DFT results

| formula | space group | case | observed | functional | remark | result |
|---|---|---|---|---|---|---|
| cubic B₁₂Pa | No. 225 | - | - | DFT (r2SCAN) | - | ΔHf -0.3 eV/atom |
| Al2Ge2O7 | C2/c | (11-1) surface | - | DFT (r2SCAN) | - | surface energy γ 1.2 J m-2 |
| Nb2VB6 | P6/mmm | (10-13) surface | - | the study of adsorption in HSE06+D4 (starting from r²SCAN's structures) | - | energy of adsorption of oxygen from D4-corrected HSE06 -1.43 eV |
| cubic CaO₃Zr | - | (1 0 0) face | - | DFT (r2SCAN) | - | surface energy γ 0.6 J m-2 |
| tetragonal Br₄CaCs₂ | No. 139 | - | - | DFT (r2SCAN) | - | shear modulus 7 GPa; E 19 GPa |
| monoclinic Cu₂Ga₂STe₃ | No. 5 | - | - | derived from a search for surface states (r²SCAN) | may differ on a face or cut of like energy | surface-to-bulk band gap ratio (semilocal DFT) 100 % |
| orthorhombic AsCuGeTe | No. 24 | - | - | a search for surface states (r²SCAN, from the crystal's gap and with no slab) | with no slab calculated | semilocal-DFT surface bandgap 0.00 eV |
| rhombohedral CuLa₂Rh₃ | No. 166 | (0001) face | - | DFT (r2SCAN) | perhaps lowered by a distortion | surface energy γ 1.4 J m-2 |
| kyawthuite (BiSbO4) | C2/c | start: HSE06 | - | G0W0 from HSE06 (with r²SCAN's spin-orbit coupling added) | - | lowest direct QP gap from one-shot GW on HSE06 with spin-orbit interaction included 4.87 eV; excess of the smallest direct quasiparticle bandgap over the fundamental one in one-shot GW from HSE06, with spin–orbit interaction 0.04 eV |
| TlNdSe2 | R-3m | gap: HSE06, wavelength: 589, thickness: 500 | - | DFT (r2SCAN) | 4f levels left out | theoretical Kane parameter Ep for the transition across the lowest direct bandgap 0.87 eV |
| La2Ti2O7 | P21 | Pd on Ti's site | - | the study of a defect (r²SCAN, against HSE06's band edges) | - | mid-gap defect formation energy in the most favourable chemical-potential limit 0.90 eV |
| orthorhombic C₂CaO₆Sr | No. 26 | - | - | r²SCAN+rVV10 | - | ΔHf -2.5 eV/atom |
| rhombohedral Al₃CoZr₂ | No. 166 | (10-11) face | - | DFT (r2SCAN) | - | surface energy γ 1.8 J m-2 |
| monoclinic BSc₅Se₄ | No. 12 | - | - | DFT (r2SCAN) | - | theoretical bandgap energy 0.0 eV |
| cubic ordered ZnTe₀.₇₅Se₀.₂₅ | No. 215 | - | - | HSE06+D3 | - | average volume per atom 26 Å³/atom |
| monoclinic AsCd₂P₃Sn₂ | No. 5 | neutral vacancy on the Cd sublattice (V_Cd) | - | r²SCAN+rVV10 with the RPA's correction | - | cadmium vacancy energy E_vac with the random-phase approximation (RPA) correction 2.77 eV |
| bixbyite In2O3 | Ia-3 | Mo on In's site | - | the study of a defect in HSE06 (with r²SCAN's lattice and size correction) | - | deepest defect energy level above the VBM or below the CBM, whichever is closer (DFT-HSE06) 1.01 eV |
| triclinic Bi₁₂NiO₂₈Ta₃ | No. 1 | - | - | DFT (r2SCAN) | - | bulk elastic modulus 104 GPa |
| Mo3Ir | Pm-3n | - | - | revTPSS | - | ΔHf -0.1 eV/atom |
| Cu2ZnGeTe2S2 | Pmn21 | (120) surface | - | DFT (r2SCAN) | - | surface energy γ 0.2 J m-2 |
| orthorhombic CHf₃Ni | No. 63 | - | - | DFT (r2SCAN) | - | equilibrium crystal shape (ECS) elongation 1.01; equilibrium morphology flatness 1.125; surface area fraction of the dominant form on the equilibrium crystal shape 33 %; area-averaged γ of the equilibrium crystal shape (ECS) 2.20 J m-2; nanoparticle formation energy (size 5 nm) -0.370 eV/atom; sphericity Ψ of the equilibrium particle shape 0.93 |
| triclinic As₄Co₃Mg₃O₁₆ | No. 2 | - | - | r²SCAN+U | - | bulk elastic modulus 118 GPa |
| Pd2PbBi | Cm | - | - | DFT (r2SCAN) | - | ΔHf -0.3 eV/atom |
| tetragonal B₂C₂Mg | No. 140 | - | - | hybrid DFT (HSE06) | - | theoretical minimum direct band gap 2.03 eV; mass density 2.56 g/cm^3; formation energy with respect to competing phases 155 meV per atom |
| monoclinic CO₃Ti₃ | No. 11 | (0 0 1) face | - | DFT (r2SCAN) | - | surface energy γ 0.8 J m-2 |
| ZrW2O8 | C2/m | - | - | G0W0 from r²SCAN (with r²SCAN's spin-orbit coupling added) | - | theoretical smallest direct gap from G0W0 with spin-orbit coupling 5.28 eV; theoretical difference between the direct and fundamental band gaps (G0W0+SOC) 0.07 eV |
| wurtzite MgTe | - | (20-21) face | - | DFT (r2SCAN) | may be polar | surface energy γ 0.5 J m-2 |
| hexagonal ClNa | No. 194 | - | ClNa (Fm-3m): band gap 8.5 eV | hybrid DFT (HSE06) | - | theoretical bandgap energy 6.1 eV |
| hexagonal Al₃IrNb₂ | No. 194 | (21-30) face | - | DFT (r2SCAN) | - | surface energy γ 2.1 J m-2 |
| Nb2C | P-3m1 | (0001) surface, sites: 1 | - | RPA, on RPBE's structures | - | ΔE_H* (RPA) -1.26 eV |
| monoclinic CdCu₂PbSSe₃ | No. 8 | (0 2 1) face | - | DFT (r2SCAN) | - | surface energy γ 0.3 J m-2 |
| AgZn2GaS4 | I-42m | - | - | the study of doping limits (r²SCAN+rVV10, against HSE06's band edges) | - | upper limit of the Fermi level under n-type doping, measured down from the CBM 0.93 eV; p-type doping limit relative to the valence band maximum 0.65 eV |